1. gallium aluminum arsenide GaAl$_{2}$As$_{3}$ (I$\bar{4}$m2, no. 119): GLLB-SC calculated band gap 2.2 eV
2. strontium silver silicide SrAg$_{2}$Si$_{2}$ (I4/mmm, no. 139), +3% equibiaxial strain in (001), other strain components zero: PBE+D3 density of states within about 0.2 eV of the Fermi level 0.309 states/eV per atom, energy relative to the unstrained cell 15.86 meV/atom, mean in-plane stress, positive in tension 3.978 GPa
3. GeSi5N8 (Pm), -1.6% biaxial strain in the (010) plane: LDA mean in-plane stress, positive in tension -8.872 GPa
4. indium gallium aluminum sulfide In$_{2}$GaAlS$_{6}$ (P$\bar{6}$m2, no. 187), at 2 GPa: PBEsol change in volume -2.257 %
5. NbBSi2 (R3m): SCAN density of states within about 0.2 eV of the Fermi level 0.376 states/eV per atom, mean Fermi velocity 5.728 10⁵ m/s
6. MoV$_{2}$ intermetallic (Fd$\bar{3}$m, no. 227): r2SCAN bulk modulus 226 GPa
7. 4H-zinc(II) selenide: PBEsol volume 22 Å³/atom [experiment: ZnSe (F-43m): volume = 22.76 Å³/atom (diffraction)]
8. SnSi2O6 (C2/c), +0.5% biaxial strain in the (100) plane: PBEsol static dielectric constant 7
9. GaAl$_{2}$B$_{3}$N$_{6}$ (Amm2, no. 38), at 3 GPa: PBE+D3(BJ) calculated smallest direct gap 1.922 eV
10. ordered HgS$_{0.5}$Se$_{0.5}$ (P3m1, no. 156), uniaxial [0001] strain of -1%: vdW-DF volume 30 Å³/atom
11. MnRhAg$_{2}$ intermetallic (Fm$\bar{3}$m, no. 225), at 3 GPa: LDA (VWN) magnetic moment 1.1 μB/atom
12. CoPtAl$_{2}$ intermetallic (P2/m, no. 10), under +2.25% shear between [100] and [010]: LDA density of states within about 0.4 eV of the Fermi level 0.431 states/eV per atom
13. Rb2NiTe2 (Immm), +3% shear strain between [100] and [010]: PBE mean distance to the nearest neighbour 3.007 Å, shortest distance from Rb to its first shell of neighbours 3.688 Å, longest distance from Rb to its first shell of neighbours 4.726 Å
14. Cs$_{2}$AuPBr$_{6}$ (P4/mmm, no. 123): r2SCAN (remark: doubtful: the k-mesh, or the interpolation on it, may be too coarse) density of states within about 0.2 eV of the Fermi level 0.132 states/eV per atom
15. hcp hafnium metal, uniaxial [11$\bar{2}$0] strain of +2%: PBEsol density of states within about 0.2 eV of the Fermi level 0.806 states/eV per atom, mean Fermi velocity 3.951 10⁵ m/s
16. tantalum molybdenum zinc germanide Ta$_{3}$Mo$_{3}$ZnGe (R3, no. 146), uniaxial [0001] strain of +0.8%: PBE density of states within about 0.2 eV of the Fermi level 0.805 states/eV per atom, energy relative to the unstrained cell 0.676 meV/atom, uniaxial stress, positive in tension 1.615 GPa
17. strontium vanadium oxide SrV$_{3}$O$_{6}$ (R3m, no. 160): PBE+U lattice constant a 11.56 Å, lattice constant c 2.866 Å
18. cobalt nickel cadmium nitride Co$_{3}$Ni$_{3}$Cd$_{2}$N$_{2}$ (P4mm, no. 99): PET-OMat-S (machine-learned potential) bulk modulus 183 GPa
19. MgTiOs2C4 (P4mm): PET-OMat-S (machine-learned potential) volume 12 Å³/atom
20. HfZr3O8 (Pmmm): PBE volume 11 Å³/atom
21. aluminum gallium vanadium selenide AlGaV$_{2}$Se$_{8}$ (C2, no. 5), +1.5% equibiaxial strain in (001), other strain components zero: r²SCAN+D3(BJ)-ATM calculated band gap 0.4 eV
22. BaInCrF7 (C2/c): PBE+U calculated gap between filled and empty bands at the mesh's k-points, which can be wider than the band gap (0 if under 0.1 eV) 1.91 eV
23. lead silicide PbSi$_{11}$ (P3m1, no. 156): PBEsol lowest optical phonon at the zone centre (negative if imaginary) 35.91 cm⁻¹
24. moganite (silicon dioxide): LDA formation energy -3.1 eV/atom [experiment: SiO2 (alpha, P3121): formation enthalpy = -910.94 kJ/mol (298 K)]